Crystal, Symmetry, Case, Theory, Volume [Å^3/atom], measured
titanium monosilicide, Fm-3m, -, DFT (PBE), 17, -
fcc nickel, -, -, DFT (r2SCAN), 11, "volume 10.94 Å³/atom (293 K, diffraction)"
cuprite red copper oxide, -, -, DFT (PBE), 13, volume 12.97 Å³/atom (diffraction)
Ti2V4TaNbSi8, Amm2, -, DFT (PBEsol), 14, -
potassium aluminum tantalum chloride K4AlTaCl12, R-3m, -, PET-MAD-S 1.6 (machine-learned potential), 28, -
Ag2Li2Ta3NbO12, R3, +1.6% biaxial strain in the (0001) plane, DFT (PBEsol), 12, -
CoPtGeSi, P21, -, DFT (r2SCAN), 14, -
quartz (silicon(IV) oxide), P3221, +2% uniaxial strain along [1-100], AM05, 14, unstrained SiO2 (P3221): volume 12.56 Å³/atom (diffraction)
strontium ruthenium tantalum oxide Sr2RuTaO6, P4/mmm, -0.8% biaxial strain in the (001) plane, DFT (r2SCAN), 13, -
diindium monoxide, Pn-3m, -, DFT-LDA, 20, -
YRe2SiC, Cmcm, -, DFT (PBE), 16, -
W7Re, P-4m2, -, GFN1-xTB (tight binding), 18, -
HgMgSeTe, R3m, -, DFT (PBE), 32, -
carborundum, P-6m2, -, DFT (PBE), 9, SiC (R3m): volume 10.35 Å³/atom (diffraction)
bismuth indium gallium selenide BiIn2GaSe6, R3, -, PET-OMat-S (machine-learned potential), 27, -
copper monoiodide, P4/nmm, -, PET-OMAD-S+D3(BJ) (machine-learned potential), 23, CuI (F-43m): volume 27.74 Å³/atom (diffraction)